formula; space group; theory; remark; result; experimental value
rhombohedral sodium metavanadate; #160; r2SCAN+U; -; theoretical minimum direct band gap 2.90 eV; NaVO3 (C2/c): band gap = 3.1 eV (powder, 295 K, diffuse reflectance)
orthorhombic strontium metatantalate; #60; HSE06; -; "theoretical minimum direct band gap 6.02 eV; theoretical energy gap including spin-orbit interaction 5.96 eV"; "SrTa2O6 (Pnma): band gap = 4.4 eV (powder, diffuse-reflection absorption spectroscopy); SrTa2O6 (orthorhombic, Pnma): band gap = 4.4 eV"
rhombohedral lanthanum oxychloride; #166; HSE06; -; theoretical minimum direct band gap 5.50 eV; -
rock-salt LiBr; Fm-3m; HSE06; -; theoretical minimum direct band gap 6.31 eV; band gap = 7.6 eV
tetragonal LiBaCuSiTe₄; #82; HSEsol; -; "theoretical minimum direct band gap 1.23 eV; theoretical energy gap including spin-orbit interaction 1.23 eV; ρ_calc 5.19 g/cm3; formation energy ΔE_cp relative to the most competing phases 22 meV/atom"; -
NiSnF8; P-1; HSE06; -; "theoretical minimum direct band gap 2.78 eV; theoretical energy gap including spin-orbit interaction 2.77 eV"; -
orthorhombic BaCuZnPTe; #62; HSE06+D3; -; "theoretical minimum direct band gap 0.96 eV; theoretical energy gap including spin-orbit interaction 0.81 eV; ρ_calc 6.33 g/cm3; formation energy ΔE_cp relative to the most competing phases 33 meV/atom"; -
orthorhombic Cu₂MgSiO₄; #31; HSE06; -; theoretical minimum direct band gap 2.54 eV; -
trigonal Na₃Sn₂GeP₃; #157; HSE06; -; theoretical minimum direct band gap 1.52 eV; -
LaOBr; I4/mmm; HSE06; -; theoretical minimum direct band gap 5.67 eV; LaOBr (P4/nmm): band gap = 5.35 eV (powder, diffuse reflectance)
cubic strontium nitrate; #205; HSE06; -; "theoretical minimum direct band gap 5.88 eV; theoretical energy gap including spin-orbit interaction 5.88 eV"; -
monoclinic Nd₂Te₃O₁₂; #15; HSE06; 4f levels left out; theoretical minimum direct band gap 3.69 eV; -
YBO3; R-3c; HSE06; -; "theoretical minimum direct band gap 7.06 eV; ρ_calc 4.14 g/cm3; formation energy ΔE_cp relative to the most competing phases 35 meV/atom"; -
Tl2GeO3; P-1; HSEsol; -; "theoretical minimum direct band gap 2.66 eV; theoretical energy gap including spin-orbit interaction 2.37 eV; ρ_calc 7.76 g/cm3; formation energy ΔE_cp relative to the most competing phases 14 meV/atom"; -
Sr2LaAlO5; Ima2; HSE06; -; theoretical minimum direct band gap 5.53 eV; -
orthorhombic Zn₂(OH)₃Cl; #62; HSE06; -; theoretical minimum direct band gap 4.81 eV; -
tetragonal CsKLi₄Se₂S; #129; HSE06; -; "theoretical minimum direct band gap 3.45 eV; theoretical energy gap including spin-orbit interaction 3.33 eV; ρ_calc 3.13 g/cm3; formation energy ΔE_cp relative to the most competing phases 35 meV/atom"; -
monoclinic CuMgGa₂Si₃BN₈; #7; HSE06; -; "theoretical minimum direct band gap 3.77 eV; theoretical energy gap including spin-orbit interaction 3.60 eV; ρ_calc 4.64 g/cm3; formation energy ΔE_cp relative to the most competing phases 117 meV/atom"; -
orthorhombic Ru₄GeSi₅; #29; HSE06; -; "theoretical minimum direct band gap 1.06 eV; theoretical energy gap including spin-orbit interaction 1.05 eV; ρ_calc 7.46 g/cm3; formation energy ΔE_cp relative to the most competing phases 16 meV/atom"; -
monoclinic Ac₂Si₂S₇; #14; HSE06; -; "theoretical minimum direct band gap 3.52 eV; theoretical energy gap including spin-orbit interaction 3.50 eV"; -
cubic calcium chloride; #205; HSE06; -; theoretical minimum direct band gap 6.89 eV; CaCl2 (Pnnm): band gap = 10.5 eV (single crystal, XPS and quantum yield)
tetragonal Ra₃Ge₂Si₂Se; #108; HSE06; -; "theoretical minimum direct band gap 1.26 eV; theoretical energy gap including spin-orbit interaction 1.27 eV"; -
rhombohedral Mg₂SnI₆; #160; HSE06; -; theoretical minimum direct band gap 3.28 eV; -
orthorhombic ZnGaPS; #29; HSEsol; -; "theoretical minimum direct band gap 3.04 eV; theoretical energy gap including spin-orbit interaction 2.91 eV; ρ_calc 4.18 g/cm3; formation energy ΔE_cp relative to the most competing phases 36 meV/atom"; -
rhombohedral WSiP₃; #160; HSE06; -; "theoretical minimum direct band gap 0.85 eV; theoretical energy gap including spin-orbit interaction 0.52 eV"; -
Zn3Au2O6; Cccm; HSE06; -; "theoretical minimum direct band gap 2.65 eV; theoretical energy gap including spin-orbit interaction 2.64 eV"; -
Li2PbO2; P-1; HSEsol; -; "theoretical minimum direct band gap 2.77 eV; theoretical energy gap including spin-orbit interaction 2.72 eV; ρ_calc 6.39 g/cm3; formation energy ΔE_cp relative to the most competing phases 48 meV/atom"; -
tetragonal Cs₂Au₂TiTe₄; #132; HSE06; -; theoretical minimum direct band gap 1.79 eV; -
K3WO5; C2/c; r2SCAN+U; -; theoretical minimum direct band gap 1.64 eV; -
cubic HgGa₂F₆; #227; r2SCAN+rVV10; -; theoretical minimum direct band gap 2.47 eV; -
3C-SiC; F-43m; HSE06; -; "theoretical minimum direct band gap 5.72 eV; ρ_calc 3.24 g/cm3; formation energy ΔE_cp relative to the most competing phases -275 meV/atom"; smallest direct gap = 6.0 eV (3C, 298 K), density = 3.211 g/cm³ (3C)
AcAlF6; R-3; HSE06; -; theoretical minimum direct band gap 10.02 eV; -